We ran MACE-MPA-0 (machine-learned potential) on HfZrWC in P-6m2 and found that its lowest ω_opt(Γ) (< 0 if imaginary) is 11.33 cm⁻¹. When W₂GeSi₃ in Cmmm is calculated with GGA-PBEsol, the lowest ω_opt(Γ) (< 0 if imaginary) is 121.2 cm⁻¹. When Mg₃Cd₂S₃Se₂ in R3m is calculated with MACE-MPA-0 (machine-learned potential), the lowest ω_opt(Γ) (< 0 if imaginary) is 31.88 cm⁻¹. We ran PET-MAD-S 1.6 (machine-learned potential) on AlAgSSe in R3m and found that its lowest ω_opt(Γ) (< 0 if imaginary) is 46.11 cm⁻¹. When GaInPSb in P3m1 (-1% isotropic strain within the (0001) plane) is calculated with GGA-PBE, the lowest ω_opt(Γ) (< 0 if imaginary) is 38.07 cm⁻¹. We ran PET-OMat-S (machine-learned potential) on ZnHg₂Te₃ in C2 and found that its lowest ω_opt(Γ) (< 0 if imaginary) is 23.67 cm⁻¹. We ran PET-MAD-S 1.6 (machine-learned potential) on Pb₂SnC₃ in Imm2 and found that its lowest ω_opt(Γ) (< 0 if imaginary) is 78.36 cm⁻¹. When SnNbSr₂O₆ in I4/m is calculated with MACE-MPA-0 (machine-learned potential), the lowest ω_opt(Γ) (< 0 if imaginary) is -80.15 cm⁻¹. When Zn₂CaP₂ in P3̄m1 ((101̄0)-plane biaxial strain: +3%, cell clamped out of plane) is calculated with GGA-PBEsol, the lowest ω_opt(Γ) (< 0 if imaginary) is 81.69 cm⁻¹. When Ga₂TeSe in R3m is calculated with PBE+D3(BJ), the lowest ω_opt(Γ) (< 0 if imaginary) is 49.38 cm⁻¹. When tetragonal GeO₂ (under uniaxial strain of +1.6% in the [100] direction, other dimensions fixed) is calculated with GGA-PBEsol, the lowest ω_opt(Γ) (< 0 if imaginary) is 150.8 cm⁻¹. We ran LDA on SnTiSe₄ in P3m1 (uniaxial [0001] strain of +2.25%) and found that its lowest ω_opt(Γ) (< 0 if imaginary) is 16.85 cm⁻¹. When WMoO6 in P4mm is calculated with SevenNet-l3i5 (machine-learned potential), the lowest ω_opt(Γ) (< 0 if imaginary) is -106.4 cm⁻¹. When CuAu-type NiPt (4 GPa) is calculated with SevenNet-0 (machine-learned potential), the lowest ω_opt(Γ) (< 0 if imaginary) is 144.6 cm⁻¹. We ran GGA-PBE on CuCo₂ in I4/mmm and found that its lowest ω_opt(Γ) (< 0 if imaginary) is 162.7 cm⁻¹. When SrAlSn in P63/mmc (on the lattice of SrGaSn) is calculated with r²SCAN, the lowest ω_opt(Γ) (< 0 if imaginary) is 42.31 cm⁻¹. When TiZrO4 in Cmmm (on the lattice of HfZrO4) is calculated with r²SCAN, the lowest ω_opt(Γ) (< 0 if imaginary) is -271.7 cm⁻¹. We ran PBE+rVV10L on 1T-HfSe₂ in P3̄m1 (+2% isotropic strain within the (0001) plane) and found that its lowest ω_opt(Γ) (< 0 if imaginary) is 91.06 cm⁻¹. When Ti₂LaKO₆ in Fm3̄m is calculated with MACE-MPA-0 (machine-learned potential), the lowest ω_opt(Γ) (< 0 if imaginary) is -159.2 cm⁻¹. When Cs₂TeCl₃Br₃ in R3m is calculated with PET-OMAD-S+D3(BJ) (machine-learned potential), the lowest ω_opt(Γ) (< 0 if imaginary) is 38.07 cm⁻¹. When Ti₂CaBaO₆ in Fm3̄m (with the lattice vectors of BaSrTi₂O₆) is calculated with LDA, the lowest ω_opt(Γ) (< 0 if imaginary) is -147.3 cm⁻¹. When FeCo2NiB2 in Cm is calculated with PET-OMat-S (machine-learned potential), the lowest ω_opt(Γ) (< 0 if imaginary) is 126.5 cm⁻¹. We ran GGA-PBEsol on rock salt LiCl ((001)-plane biaxial strain: +2%, cell clamped out of plane) and found that its lowest ω_opt(Γ) (< 0 if imaginary) is 162.1 cm⁻¹, its relative permittivity ε_r (electronic contribution, averaged over directions) is 3.014, its isotropically averaged refractive index n(λ → ∞) is 1.736 and its birefringence (n_e − n_o) is -0.004. As measured, unstrained LiCl (Fm-3m) has an electronic permittivity of 2.78 and a refractive index of 1.662 (at 589.3 nm, immersion method). When InAu2N in P4/mmm is calculated with SevenNet-l3i5 (machine-learned potential) (remark: doubtful: it relaxed to a cell whose proportions differ from the given one's by over 8%), the lowest ω_opt(Γ) (< 0 if imaginary) is -37.71 cm⁻¹. When Sr2HfSnO6 in I4/m is calculated with GGA-PBE, the lowest ω_opt(Γ) (< 0 if imaginary) is -75.99 cm⁻¹, the relative permittivity ε_r (electronic contribution, averaged over directions) is 4.237, the isotropically averaged refractive index n(λ → ∞) is 2.058 and the birefringence (n_e − n_o) is 0.028. We ran PBE+D3(BJ) on Ga₃InSe₃S in P3m1 (-1% isotropic strain within the (0001) plane) and found that its lowest ω_opt(Γ) (< 0 if imaginary) is 19.33 cm⁻¹. When ZnZrO2Br2 in P4mm is calculated with PBE+D3(BJ), the lowest ω_opt(Γ) (< 0 if imaginary) is -77.16 cm⁻¹. We ran LDA on AuBaTeF in P4/nmm and found that its lowest ω_opt(Γ) (< 0 if imaginary) is -39.72 cm⁻¹. We ran GGA-PBEsol on SbNbO₄ in Cmmm and found that its lowest ω_opt(Γ) (< 0 if imaginary) is -203.4 cm⁻¹. We ran RPBE on Ni₂SrAs₂ in I4/mmm (+2% isotropic strain within the (001) plane) and found that its lowest ω_opt(Γ) (< 0 if imaginary) is -74.64 cm⁻¹. We ran GGA-PBE on AlCoAg in I4mm (+4.5% isotropic strain within the (001) plane) and found that its lowest ω_opt(Γ) (< 0 if imaginary) is 128.4 cm⁻¹. We ran GGA-PBEsol on AlYN₂ in R3m and found that its lowest ω_opt(Γ) (< 0 if imaginary) is 131.2 cm⁻¹, its relative permittivity ε_r (electronic contribution, averaged over directions) is 6.548, its isotropically averaged refractive index n(λ → ∞) is 2.559 and its birefringence (n_e − n_o) is -0.186.